First-principles data

formula, space group, measured, method, average volume per atom [Å³/atom]
As3 Gd1 Zn3, No. 194, -, DFT-r2SCAN, 21.5
AsOF, P21/c, -, r2SCAN+rVV10, 15.8
O6 Rb3 Rh2, No. 148, -, DFT-r2SCAN, 17.5
Co1 Mn1 Si2 Y2, No. 115, -, DFT-r2SCAN, 18.4
Al1 Nd1 Ni1, No. 189, -, DFT-r2SCAN, 19.3
Ca2 Pd5 Sc1 Zn2, No. 127, -, DFT-r2SCAN, 18.0
CaYCu2Ge2, P-3m1, -, DFT-r2SCAN, 19.9
Ba1 Cs2 Cu3 F12, No. 12, -, DFT-r2SCAN, 16.1
Li4CeSm3S8, R-3m, -, DFT-r2SCAN, 21.7
Cs1 F6 Np1, No. 148, -, DFT-r2SCAN, 19.2
Ag1 S2 Y1, No. 74, -, DFT-r2SCAN, 22.1
Co1 Se6 Zr3, No. 148, -, DFT-r2SCAN, 22.5
Rh4 Ru1, No. 166, -, DFT-r2SCAN, 13.7
Rb3TlRu2O8, P-3m1, -, DFT-r2SCAN, 19.9
Sm2Cu(SO4)2(TeO3)2, P-1, "volume 13.80 Å³/atom (298 K, diffraction)", r2SCAN+U, 13.8
Cu1 P3 Pt4 Sr2, No. 115, -, DFT-r2SCAN, 17.9